DFT results

- orthorhombic TiWO4 (Cmmm, orthorhombic): PBE lattice constant a 6.685 Å, lattice constant b 6.925 Å, lattice constant c 2.875 Å, density 7.378 g/cm³, mean distance to the nearest neighbour 1.992 Å, shortest distance from O to its first shell of neighbours 1.973 Å
- monoclinic Ga6Se7 (P2_1/m, monoclinic), +1% equibiaxial strain in (001): PBEsol lattice constant a 8.872 Å, lattice constant b 3.863 Å, lattice constant c 16.44 Å, density 5.814 g/cm³, mean distance to the nearest neighbour 2.547 Å, shortest distance from Se to its first shell of neighbours 2.473 Å
- Ag2NiCrF7 (Imma): PBE+U lattice constant a 7.476 Å, lattice constant b 10.50 Å, lattice constant c 7.720 Å [experiment: a = 7.305, b = 10.285, c = 7.673 Å (powder, on the paper's own axes)]
- monoclinic CrWO3F2 (P2_1/m, monoclinic): PBE+U lattice constant a 3.787 Å, lattice constant b 10.04 Å, lattice constant c 5.447 Å, β of the conventional cell 106.4 °